At the r2SCAN+rVV10 level, SnMgAsP (I2<sub>1</sub>2<sub>1</sub>2<sub>1</sub>, #24) shows a volume per atom of 26 Å3/atom. According to AMSET without the carriers' screening of phonons (r2SCAN's bands fitted to HSE06's, with spin-orbit coupling), MgZn2P2 (P-3m1) (temperature: 600, bands: hse06, carriers: electrons, doping: 19) has an AMSET-calculated electron mobility μ<sub>e</sub> at 600 K of 74 cm²/(V s), a second-best-axis μ<sub>n</sub> at 600 K computed with AMSET of 75 cm²/(V s), a relative contribution of polar optical phonons to electron scattering in the pure crystal at 600 K of 95 %, a polar optical phonon scattering rate of electrons in the pure crystal at 600 K of 91.8 per ps, a μ<sub>e</sub> (n = 10¹⁹ cm⁻³, 600 K, AMSET) of 67 cm²/(V s) and an electrical conductivity σ calculated with AMSET for 10¹⁹ cm⁻³ electron doping at 600 K of 107 S/cm. At the r2SCAN+rVV10 level, a (010)-oriented surface of Pd<sub>3</sub>CuO<sub>4</sub> (Cmmm, #65) shows a surface energy per unit area of 1.6 J/m2. At the hybrid DFT (HSE06) level, NF<sub>3</sub> (R3m, #160) shows a calculated energy band gap of 8.8 eV. At the DFT (r2SCAN) level, the (110) surface of CsGeBi (C2221) shows a surface energy per unit area of 0.2 J/m2. According to DFT (r2SCAN), a (111)-oriented surface of NiKF<sub>5</sub> (P2<sub>1</sub>2<sub>1</sub>2<sub>1</sub>, #19) (NM calculation) (remark: may be polar) has a surface energy per unit area of 0.3 J/m2. According to the bands' velocities (r2SCAN, with PBEsol's spin-orbit correction), SnTi<sub>2</sub>B (P6<sub>3</sub>/mmc, #194) (spin-orbit: if heavy) has a r2SCAN plasma frequency of 3.92 eV. According to AMSET without the carriers' screening of phonons (r2SCAN's bands fitted to HSE06's, with spin-orbit coupling), sulvanite-type TaCu<sub>3</sub>Te<sub>4</sub> (temperature: 300, bands: hse06, carriers: holes, doping: 19) has a hole mobility at 300 K (AMSET) of 643 cm²/(V s), a hole drift mobility along the second-best axis at T = 300 K from AMSET of 643 cm²/(V s), a fraction of hole scattering due to polar phonons in the pure crystal at 300 K of 89 %, a hole POP scattering rate at 300 K (undoped crystal) of 5.5 per ps, a hole mobility at p = 10¹⁹ cm⁻³ and 300 K (AMSET) of 212 cm²/(V s) and a σ (p = 10¹⁹ cm⁻³, 300 K, AMSET) of 340 S/cm. According to DFT (r2SCAN), BeY<sub>2</sub>Si<sub>3</sub> (P6/mmm, #191) has a magnetization M of 0.0 μB per atom. Measurements on CuO (C2/c) find a density of 6.4 g/cm³ (293 to 298 K). According to r2SCAN+U, CuO (Pm-3m, #221) has a theoretical density of 6.66 g/cm3, an E<sub>hull</sub> (compound itself excluded from the hull) of 413 meV per atom and a density of states at the Fermi level of 0.09 per eV per atom. At the DFT (r2SCAN) level, the (110) surface of Ca4HfTi3Si4O20 (P-1) shows an E<sub>vac</sub> − E<sub>VBM</sub> of 6.7 eV. According to r2SCAN+U, V<sub>3</sub>GaO<sub>6</sub>F<sub>2</sub> (Pmm2, #25) has a theoretical density of 4.81 g/cm3 and an E<sub>hull</sub> (compound itself excluded from the hull) of 11 meV per atom. At the HSEsol level, Al<sub>3</sub>LaSiC<sub>4</sub> (Cm, #8) shows a magnetization M of 0.0 μB per atom. According to DFT (r2SCAN), a (001)-oriented surface of V<sub>2</sub>O<sub>5</sub> (P4/nmm, #129) has a surface energy per unit area of 0.1 J/m2. Experimentally, Ni3S2 (R32) has a volume of 13.60 Å³/atom (diffraction). According to DFT (r2SCAN), rhombohedral Ni<sub>3</sub>S<sub>2</sub> (NM calculation) has a volume per atom of 13 Å3/atom. According to Boltzmann equation in r2SCAN+rVV10, Be<sub>4</sub>CdTe<sub>5</sub> (I-4m2, #119) (temperature: 300) has a BTE-calculated mean phonon thermal conductivity κ<sub>ph</sub> at 300 K using the r²SCAN functional of 10.91 W m-1 K-1, a lowest directional κ<sub>L</sub> at 300 K (r2SCAN+vdW) of 5.24 W m-1 K-1, a κ<sub>lat</sub> anisotropy (most conductive over least conductive direction) at T = 300 K in r2SCAN with a dispersion correction of 2.6, an average frequency-normalised phonon broadening at 300 K from r2SCAN including dispersion interactions of 0.6 % and a coherence fraction κ<sub>C</sub>/(κ<sub>P</sub> + κ<sub>C</sub>) at 300 K from r2SCAN BTE calculations of 0.76 %.